{"formula": "CdZn2SeTe2", "sg": "P3m1", "case": "+0.75% uniaxial strain along [11-20]", "xc": "GGA-PBEsol", "cell volume per atom [Å³/atom]": 28.0}
{"formula": "Mo3CrAl2C2", "sg": "P3m1", "xc": "GGA-PBEsol", "cell volume per atom [Å³/atom]": 12.5}
{"formula": "In3AsSb2", "sg": "P-3m1", "case": "-0.8% uniaxial strain along [0001]", "xc": "GGA-PBEsol", "cell volume per atom [Å³/atom]": 25.8}
{"formula": "Ru2RhNi2Ga5", "sg": "R-3m", "xc": "GGA-PBEsol", "cell volume per atom [Å³/atom]": 12.9}
{"formula": "ZnIn3AsSe4", "sg": "P1", "case": "P1 order with 44% unlike pairs", "xc": "GGA-PBEsol", "cell volume per atom [Å³/atom]": 27.0}
{"formula": "BaPbTi2O6", "sg": "Amm2", "case": "+2.4% uniaxial strain along [010]", "xc": "BLYP", "cell volume per atom [Å³/atom]": 14.4}
{"formula": "Sr3PbO4", "sg": "Pm-3m", "xc": "r2SCAN meta-GGA", "cell volume per atom [Å³/atom]": 17.3}
{"formula": "Mn2Ni4PtPd", "sg": "Pmmm", "xc": "HISS", "cell volume per atom [Å³/atom]": 13.9}
{"formula": "Zr4S2Se5Te", "sg": "P3m1", "case": "-1% biaxial strain in the (0001) plane", "xc": "r2SCAN+D3(BJ)", "cell volume per atom [Å³/atom]": 25.0}
{"formula": "B8 magnesium telluride", "case": "+3% biaxial strain in the (0001) plane", "xc": "GGA-PBEsol", "cell volume per atom [Å³/atom]": 26.9, "lab value": "unstrained MgTe (P63mc): volume = 32.42 Å³/atom (diffraction)"}
{"formula": "HfFeAl5", "sg": "P4/mmm", "case": "-2.4% biaxial strain in the (110) plane", "xc": "r2SCAN meta-GGA", "cell volume per atom [Å³/atom]": 15.3}
{"formula": "Be3HgSe4", "sg": "P-43m", "xc": "HSE06 hybrid DFT", "cell volume per atom [Å³/atom]": 19.9}